Sc<sub>2</sub>RuSi<sub>2</sub> in C2/m, spin-orbit: if heavy | r²SCAN with the coupling to phonons | linear specific heat coefficient γ<sub>el</sub> (r2SCAN, incl. any SOC correction): 10.32 mJ/(mol K²)
Ba<sub>2</sub>SrIr in Immm | r²SCAN+rVV10 | atomic volume: 45.2 Å^3/atom
thortveitite-type In<sub>2</sub>Si<sub>2</sub>O<sub>7</sub> | the Bethe-Salpeter equation for an X-ray absorption spectrum (on r²SCAN's bands) (remark: at one of O's 3 sites) | BSE-calculated cross-section σ at the first peak of the oxygen K-edge NEXAFS spectrum: 1.31 Mb
wurtzite GaN in P63mc | r²SCAN+rVV10 (remark: without LO-TO splitting) | highest-frequency Γ mode without LO–TO splitting: 701 cm^-1 [observed: highest zone-centre phonon 692 cm⁻¹ (300 K, inelastic x-ray scattering)]
Hg<sub>2</sub>SnGeAs<sub>4</sub> in I-4 | r²SCAN+rVV10 (remark: only rough, in a semimetal) | ratio of the second-largest to the largest principal plasma energy: 0.82
CsPN2 in C2/c | phonons at Γ and the response to a field (r²SCAN) | low-frequency dielectric constant used as input to AMSET: 8.3 | effective polar-mode energy E<sub>po</sub>: 24 meV
Sc<sub>3</sub>TaN<sub>4</sub> in Cmmm, (201) face | r2SCAN | surface energy per unit area: 1.48 J m⁻²
Mg3In2Se6 in R-3m, temperature: 600, bands: hse06, carriers: electrons, doping: 19 | phonons at Γ and the response to a field (r²SCAN+rVV10) | low-frequency dielectric constant used as input to AMSET: 12.8 | effective polar-mode energy E<sub>po</sub>: 28 meV
ZrVO4 in P2/c | r²SCAN with independent particles and HSE06's gap | Abbe coefficient: 22.3 | variation of the optical absorption onset with polarisation: 0.09 eV | independent-particle electronic dielectric constant: 5.11 | photovoltaic efficiency limit for an absorber thickness of 30 nm: 0.8 % | abs. coeff. (589 nm): 0.00 per μm
Tl<sub>2</sub>TcCl<sub>6</sub> in Fm-3m | HSE06 | calculated band gap E<sub>g</sub>: 2.88 eV
CaPtAl<sub>6</sub> in P4/mmm, (102) face | r2SCAN | electron work function: 4.33 eV
La<sub>2</sub>Pd<sub>4</sub>GaGe<sub>3</sub> in P4mm | r2SCAN | atomic volume: 19.6 Å^3/atom
LiLa<sub>4</sub>CuO<sub>8</sub> in Cmmm, (110) face | r2SCAN | surface energy per unit area: 0.98 J m⁻²
HfGeTe<sub>4</sub> in Cmc2<sub>1</sub> | phonons at Γ and the response to a field (r²SCAN+rVV10) | low-frequency dielectric constant used as input to AMSET: 16.5 | effective polar-mode energy E<sub>po</sub>: 15 meV
Na<sub>2</sub>AuAs in Cmcm, start: r²SCAN, carriers: holes | G0W0@r²SCAN | hole mass m<sub>h</sub> at the G_0W_0 level (min. over directions): 0.12 m₀ | hole mass m<sub>h</sub> at the G_0W_0 level (max. over directions): 3.84 m₀ | assured G0W0 hole DOS effective mass: 0.85 m₀ | hole complexity factor (G0W0): 9.5 | assured hole complexity factor (G0W0): 2.1
Ag<sub>2</sub>AlBS<sub>4</sub> in I-4, (102) face | r²SCAN+rVV10 | surface energy per unit area: 0.64 J m⁻²